DFT results

According to r2SCAN+rVV10, Sn2SSe3 (P-3m1) has a volume of 26 Å³/atom.

According to r²SCAN, BaCo2Si2 (I4/mmm) has a volume of 19 Å³/atom.

At the MACE-MPA-0 (machine-learned potential) level, MnPt3O6 (Cmmm) (remark: not the ground state) shows a volume of 12 Å³/atom.

According to revTPSS, VPd2Pt (P4/mmm) has a volume of 14 Å³/atom.

According to r²SCAN, NaRbAu2 (P4/mmm) has a volume of 27 Å³/atom.

In experiments on CdP2 (Pna21), the volume is 23.07 Å³/atom (diffraction). At the r²SCAN level, CdP2 (cadmium diphosphide) (P6_3/mmc) shows a volume of 22 Å³/atom.

At the LDA level, V4ZnC2Sb (P-6m2) shows a volume of 12 Å³/atom.

At the MS1 level, Sc4GaN5 (I4/m) shows a volume of 11 Å³/atom.